* monoclinic Ni2 Sc1 Y5 Zn4 in C2/m, no. 12, +2% isotropic strain within the (001) plane: HSE theoretical E_gap 0.00 eV
* monoclinic Ag1 Ga1 O1 S1 in C2, no. 5: DFT-LDA (remark: doubtful: a label or description may not fit the structure that was computed) theoretical E_gap 0.00 eV
* orthorhombic Ca3 O1 Si1 in Imma, no. 74, [100] axis strained uniaxially by -1%: GW (G0W0@r²SCAN) theoretical E_gap 0.93 eV [experiment: unstrained Ca3 O1 Si1 (Imma): band gap 0.87 eV (powder, diffuse reflectance)]
* MgIn2HfO6 in R-3, -1.5% uniaxial strain along [1-100]: optB88-vdW theoretical E_gap 2.71 eV
* orthorhombic O1 Sn1 in Pmn2₁, no. 31, -0.5% isotropic strain within the (100) plane: PBEsol+D3 theoretical E_gap 1.13 eV [experiment: unstrained O1 Sn1 (P4/nmm): band gap 0.7 eV]
* orthorhombic Ca1 Pd1 Sn2 in Cmcm, no. 63, lattice fixed to that of BaPdSn₂: GGA-PBEsol theoretical E_gap 0.00 eV
* rhombohedral B2 Bi1 O7 Pb1 Sb1 in R3, no. 146: GGA-PBEsol theoretical E_gap 1.73 eV
* SnGe2S3 in P21/m, on the lattice of SnGe2Se3: HSE theoretical E_gap 0.84 eV
* orthorhombic Pb2 S3 Sn2 Te1 in Pmm2, no. 25: r²SCAN theoretical E_gap 0.00 eV
* orthorhombic S2 Tl2 Zn1 in Ibam, no. 72: HSE theoretical E_gap 1.75 eV
* Cl3 In1, two-dimensional (2D) nanosheet: HSEsol theoretical E_gap 5.29 eV
* Ca5Ag4Al in P4/mmm: DFT-LDA theoretical E_gap 0.00 eV
* monoclinic O6 Sr3 W1 in C2/m, no. 12, (010) in-plane biaxial strain of +2%, no out-of-plane cell relaxation: HSE theoretical E_gap 4.37 eV
* monoclinic Cu2 Ge1 S3 in Cm, no. 8, Cm configuration: DFT-LDA theoretical E_gap 0.00 eV [experiment: Cu2 Ge1 S3 (Cc): band gap 1.59 eV (exciton photoluminescence)]
* monoclinic Al3 La1 O9 Y2 in Cm, no. 8: GGA-PBEsol theoretical E_gap 2.28 eV
* rhombohedral Al3 Ga1 N4 in R3m, no. 160: HSE theoretical E_gap 4.19 eV [experiment: Al0.75Ga0.25N (alloy, wurtzite, P63mc): band gap 5.25 eV (film, 300 K, deep-UV photoluminescence)]